RbNa2BO3 (Pmmn): theory against experiment

Volume: calculated: DFT (PBE) 14.3 Å³/atom; r²SCAN+rVV10 14.68 Å³/atom; DFT (r2SCAN) 13.61 Å³/atom; MACE-MPA-0 (machine-learned potential) 14.28 Å³/atom; the RPA on the volume (on PBEsol's orbitals) 13.7 Å³/atom | experiment: 13.81 Å³/atom (diffraction)